Simulation summary

Compound & Symmetry & Method & Result & measured \\
\hline
Pb$_3$C$_2$Ge & I-4m2, #119 & GGA-PBE & density of states within about 0.2 eV of the Fermi level 0.249 states/eV per atom; shear modulus (Hill average) 18.42 GPa; Young's modulus (Hill average) 49.75 GPa; elastic constant C11 83.61 GPa; elastic constant C12 42.95 GPa; elastic constant C13 46.10 GPa & - \\
zinc-blende InSb & F-43m & PET-OMat-S (machine-learned potential) & Vickers hardness (empirical estimate) 2.474 GPa; longitudinal speed of sound in a polycrystal 3.320 km/s; transverse speed of sound in a polycrystal 1.745 km/s; elastic Debye temperature 175.1 K & Knoop hardness = 2.2 GPa, longitudinal speed of sound = 3.66 km/s (298 K), transverse speed of sound = 1.91 km/s (293 K), Debye temperature = 202 K \\